Computed values

Crystal & Space group & System & Theory & Result & experiment \\
\hline
Sr5V2BiO10 & Cm & - & PBE+U & mean atomic volume 15.1 Å³/atom & - \\
NiAs-type niobium(II) sulfide & - & ε_biax = +3% in the (0001) plane & MS2 & mean density of states in a window of roughly ±0.2 eV centred on EF 0.628 states/eV per atom; Fermi velocity averaged over the Fermi surface 5.713 10⁵ m/s; strain energy 22.11 meV atom⁻¹; mean in-plane stress σ∥ (positive = tensile) 7.774 GPa & - \\
MgGa2P2 & R-3m & at the lattice parameters of MgGa2As2 & MACE-MPA-0 (machine-learned potential) & lowest zone-center optical phonon frequency (negative if imaginary) 68.47 cm⁻¹ & - \\
CsInBrF2 & Imm2 & - & PBEsol+D3(BJ) & directional harmonic mean hole mass ⟨1/mh*⟩⁻¹ 1.311 m0 & - \\
lanthanum hexaboride (LaB6) & Pm-3m & - & DFT-PBE & mean atomic volume 10.2 Å³/atom & volume = 10.26 Å³/atom (diffraction) \\
Ga4Te3S & P3m1 & -2% biaxial strain in the (0001) plane & PBE0@PBE & calculated energy gap 1.64 eV & - \\
VNiSi & F-43m & - & revPBE & mean density of states in a window of roughly ±0.2 eV centred on EF 1.301 states/eV per atom; Fermi velocity averaged over the Fermi surface 1.427 10⁵ m/s; spin polarisation of the electronic states near the Fermi level 80.94 %; largest local spin magnetic moment μ_spin 0.737 μB & - \\
Pd4GeV & P-6m2 & - & MACE-MPA-0 (machine-learned potential) & formation energy from the elements -0.26 eV/atom & - \\